Simulation summary

Q: What does r²SCAN give for PuHg₈ intermetallic (space group I4/mmm)?
A: The maximum local magnetic moment is 5.35 μ_B, the saturation magnetisation μ_0M_s is 0.00 T, the Fermi-level spin polarization magnitude is 0.00 % and the min(E_non-FM) − EFM is -5 meV per magnetic atom.

Task: estimate the r²SCAN result for BiCuTe₂ (bismuth copper telluride) (space group Pnma) (temperature: 600, carriers: electrons, doping: 19).
Answer: ratio of the maximum n-type power factor along the best axis to the worst-axis power factor at the same carrier concentration (AMSET, 600 K) 7.8, peak n-type ZT at 600 K with an assumed lattice thermal conductivity 0.78, conduction-band deformation potential 1.5 eV and AMSET input high-frequency relative permittivity 19.5

Q: What does r2SCAN+rVV10 give for a (331) slab of Zr₄Pt₂N (zirconium platinum nitride) (space group Fd3̄m)?
A: The surface energy is 2.4 J/m2.

Q: What does r²SCAN give for Sc₄ZrN₄ (scandium zirconium nitride) (space group Cm) (spin-orbit: if heavy)?
A: The logarithmic average phonon frequency ω_log in r2SCAN, including any spin-orbit correction is 40.0 meV, the r2SCAN London penetration depth λL in the clean limit, including any SOC correction is 61 nm, the coherence length ξ of the defect-free superconductor from r2SCAN, with any correction for spin-orbit interaction is 3585 nm and the product λ⟨ω²⟩ of EPC constant and mean square phonon frequency in r2SCAN, with any SOC correction is 703 meV².

Task: estimate the a learned potential, harmonic, on a structure that the potential relaxed and DFT didn't result for Rh₄Zn₃Sn intermetallic (space group P4/mmm).
Answer: frequency of the softest zone-centre optic mode with a machine-learning interatomic potential (negative when imaginary) 97 1/cm, MLIP highest zone-center phonon frequency without the non-analytical correction 253 1/cm, MLIP-predicted frequency of the softest cell-doubling mode (negative for an unstable mode) 71 1/cm, largest imaginary phonon frequency from a machine-learning potential (given as negative, 0 if none) 0 1/cm, upper limit of the phonon spectrum predicted by an ML potential 264 1/cm and ⟨ωph⟩ (ML potential) 169 1/cm

Q: What does phonons at Γ and the response to a field (r2SCAN) give for BiZn₂VO₆ (bismuth zinc vanadium oxide) (space group P1̄)?
A: The AMSET input static dielectric constant ε0 is 14.8 and the effective polar phonon frequency in energy units is 45 meV.

Task: estimate the r2SCAN+rVV10, from the Fermi surface result for BiIn2Te3 (space group P-3m1).
Answer: mean plasma frequency 4.16 eV

Q: What does r²SCAN give for a (110) slab of NdMg₄Ga₂ intermetallic (space group P4₂/mnm)?
A: The surface energy is 0.9 J/m2.

Q: What does r²SCAN give for a (101) slab of CsPt₂P₂ (cesium platinum phosphide) (space group I4/mmm) (remark: perhaps lowered by a distortion)?
A: The surface energy is 0.2 J/m2.

Q: What does r²SCAN give for MgTi₂O₅ (magnesium dititanate) (space group C2/c)?
A: The density is 3.95 g/cm³, the E_compound − E_competing phases is 23 meV per atom and the E_coh is 6.41 eV atom⁻¹.
In experiments on MgTi2O5 (Cmcm), the density is 3.66 g/cm³ (theoretical full density).

Q: What does r2SCAN+U with independent particles and r2SCAN+U's gap, at long wavelengths give for orthorhombic manganese orthovanadate (gap: own, wavelength: 496, thickness: 200)?
A: The static refractive index in the independent-particle approximation is 2.38 and the long-wavelength birefringence in the independent-particle approximation is 0.010.

Task: estimate the r2SCAN+rVV10 result for Cu₂ZnSiSe₃S (space group Cm).
Answer: shear modulus G 33 GPa and elastic modulus 86 GPa

Q: What does r²SCAN give for a BaSrCeZrO₆(11̄0) slab (space group P1̄)?
A: The surface energy is 1.0 J/m2.

Task: estimate the r2SCAN+U+rVV10 result for TiGeO₃ (space group R3̄).
Answer: net spin moment 0.0 μ_B/atom

Q: What does r²SCAN give for a (100) slab of Ce₂Ni₃ZnSi₄ (cerium nickel zinc silicide) (space group P4̄m2)?
A: The surface energy is 1.6 J/m2.

Task: estimate the r2SCAN with independent particles and HSE06's gap, at long wavelengths result for Na₅AsS₄Br₂ (space group Amm2).
Answer: long-wavelength birefringence in the independent-particle approximation 0.035 and static refractive index in the independent-particle approximation 1.86

Task: estimate the r²SCAN result for Li₅CuAl₂ intermetallic (space group Pbam).
Answer: density 2.03 g/cm³, E_compound − E_competing phases 45 meV per atom, E_coh 2.48 eV atom⁻¹ and DOS(EF) 0.30 per eV per atom

Q: What does G0W0 from r2SCAN give for Lu₂Mo₄O₁₅ (lutetium molybdenum oxide) (space group P2₁/c)?
A: The theoretical direct–fundamental quasiparticle gap difference (G₀W₀, electron–hole interaction neglected) is 0.06 eV.

Q: What does r²SCAN give for a (130) slab of Ti₃Bi intermetallic (space group Cmcm)?
A: The E_vac − EF is 3.6 eV.

Task: estimate the r²SCAN result for IrGeAs (space group Pmn2₁).
Answer: formation energy per atom -0.4 eV atom⁻¹

Q: What does r2SCANh give for ilmenite CdTiO3 (space group R-3)?
A: The theoretical Eg^dir is 4.52 eV, the theoretical E_gap with SO coupling is 4.41 eV, the density is 5.90 g/cm³ and the E_compound − E_competing phases is -27 meV per atom.
In the lab, it shows a density of 5.8 g/cm³ (ilmenite). In the lab, CdTiO3 (R-3) shows a band gap of 4.0 eV (film, 151.04 nm, UV-Vis transmission) and a band gap of 3.98 eV (film, 125.07 nm, UV-Vis transmission).

Task: estimate the Boltzmann equation in r2SCAN result for CuCd₂GaS₄ (copper cadmium gallium sulfide) (space group Cm).
Answer: fractional contribution of intermode tunnelling to κph at room temperature from the phonon Boltzmann equation in r2SCAN 4.93 %, lattice thermal conductivity anisotropy κ_max/κ_min at room temperature (r2SCAN) 1.61, lattice thermal conductivity along the least conductive direction at room temperature (r2SCAN) 1.89 W/(m·K), mean relative phonon linewidth at room temperature (r2SCAN) 4.3 % and average κL at room temperature (BTE, r2SCAN) 2.47 W/(m·K)

Task: estimate the r2SCAN+rVV10 result for Tl3GeTe3 (space group P-1).
Answer: shear modulus G 8 GPa and elastic modulus 20 GPa

Q: What does r²SCAN give for YSc₃O₆ (yttrium scandium oxide) (space group P2₁/m)?
A: The formation energy per atom is -3.8 eV atom⁻¹.

Q: What does r²SCAN give for Ca₃CrS₅ (calcium chromium sulfide) (space group P6₃/mcm)?
A: The reflectivity difference ΔR between polarisations at λ = 633 nm is 10 points, the average interband ε2 from 800 to 2500 nm is 0.4, the spectrally averaged (700–1350 nm) volume-normalised absorption of a small nanosphere in water is 8.9 μm² per μm³ and the spectrally averaged (400–700 nm) volume-normalised absorption of a small nanosphere in water is 7.2 μm² per μm³.

Q: What does r2SCAN+rVV10 give for BaZnAsH (space group P4/nmm)?
A: The bulk modulus K is 48 GPa.

Q: What does r2SCAN+rVV10 give for a (110) slab of Zr₃TiO₈ (zirconium titanium oxide) (space group I4̄2m)?
A: The surface energy is 1.8 J/m2.

Task: estimate the r²SCAN result for CaPr₂ intermetallic (space group I4/mmm).
Answer: average volume per atom 38 Å³/atom

Task: estimate the HSE result for Cu2HgSiSe4 (space group I-42m).
Answer: theoretical energy gap 0.9 eV

Task: estimate the r²SCAN result for defect chalcopyrite ZnGa2Te4 (space group I-4).
Answer: clamped-ion permittivity ε∞ computed with the r2SCAN functional 8.92

Q: What does r²SCAN give for Sr₃Ir₂O₇ (strontium iridium oxide) (space group P2/c)?
A: The maximum local magnetic moment is 0.35 μ_B, the saturation magnetisation μ_0M_s is 0.00 T and the min(E_non-FM) − EFM is -3 meV per magnetic atom.
When Sr3Ir2O7 (Ccce) is measured, the ordered moment is 0.36 μB (for Ir).

Task: estimate the r2SCAN+rVV10 result for a (0001) slab of NaSn₄Se₈ (sodium tin selenide) (space group P3̄m1).
Answer: E_vac − EF 3.7 eV